Simulation summary

r²SCAN predicts that WC-type VN [P-6m2] has a compression modulus of 358 GPa. In experiments on VN (Fm-3m), the bulk modulus is 268 GPa (single crystal, film, Voigt-Reuss-Hill average of measured single-crystal elastic constants).
r2SCAN+U+rVV10 predicts that Ge1 Ni1 O3 [R-3] has a compression modulus of 221 GPa.
r²SCAN predicts that Al2 B2 O12 Zr3 [R-3] has a compression modulus of 174 GPa.
r2SCAN+rVV10 gives NaLi11P4 [R-3m] a compression modulus of 45 GPa.
r²SCAN predicts that Be1 S1 Si2 [R3m] has a compression modulus of 86 GPa.
r²SCAN predicts that Li1 Sc3 Se4 [R-3m] has a compression modulus of 63 GPa.
r2SCAN+rVV10 predicts that (NO)(PF5)(PF6) [P1] has a compression modulus of 11 GPa.
r²SCAN gives Ag1 Ni2 O4 Pd1 [C2/m] a compression modulus of 182 GPa.
r²SCAN gives Al1 Ge2 K3 Na2 S8 [P-1] a compression modulus of 15 GPa.
r2SCAN+rVV10 predicts that TlAlTe2 [I4/mcm] has a compression modulus of 29 GPa.
r2SCAN+rVV10 gives Be2GeS4 [I-4] a compression modulus of 70 GPa.
GGA-PBEsol predicts that Ag5 In1 Mg2 Nb2 [P4mm] has a compression modulus of 102 GPa.
r²SCAN gives Cs2 Mg1 Si2 Ti1 [P-4m2] a compression modulus of 17 GPa.
r²SCAN gives VWSi4N8 [Pmma] a compression modulus of 107 GPa.
r2SCAN+U predicts that Al2 Fe1 O12 V3 [C2/m] has a compression modulus of 164 GPa.
r²SCAN predicts that Ca1 O6 Si1 Te1 [P312] has a compression modulus of 129 GPa.
r²SCAN gives Al1 Nb1 O3 [Pmn21] a compression modulus of 156 GPa.
r2SCAN+rVV10 predicts that PbPtO2 [Imma] has a compression modulus of 108 GPa.
r2SCAN+rVV10 gives Bi1 In1 La1 Sb1 [C2/m] a compression modulus of 55 GPa.
GGA-PBEsol gives Cu1 Ga1 Pd2 [I4/mmm] a compression modulus of 184 GPa.
r2SCAN+U gives Mn1 O4 Rh2 [P2/m] a compression modulus of 148 GPa.
r²SCAN predicts that As2 Ga1 Li1 Zn1 [P-4m2] has a compression modulus of 65 GPa.
r²SCAN gives N9 Si7 [P21/m] a compression modulus of 173 GPa.
r2SCAN+rVV10 gives TaOI3 [P21/m] a compression modulus of 24 GPa.
r²SCAN gives B12 Cr2 Nd3 W1 [Cmmm] a compression modulus of 198 GPa.
r²SCAN predicts that Pd1 Pt3 Se4 [P42/m] has a compression modulus of 129 GPa.
r2SCAN+rVV10 predicts that Cd2 Sb2 Sr1 [Pnma] has a compression modulus of 41 GPa.
r²SCAN predicts that C1 Os3 Tc2 [P-6m2] has a compression modulus of 399 GPa.
r²SCAN gives Ba3 O9 Sc4 [R-3] a compression modulus of 132 GPa.
r2SCAN+U gives MgWO4 [F-43m] a compression modulus of 58 GPa. Experimentally, MgWO4 (wolframite, P2/c) has a bulk modulus of 160 GPa (powder, high-pressure x-ray diffraction).
r2SCAN+rVV10 predicts that CsRb4Li4Mg6H7F14 [Cmmm] has a compression modulus of 61 GPa.
r²SCAN gives Al1 N2 Sc1 [Pna21] a compression modulus of 166 GPa.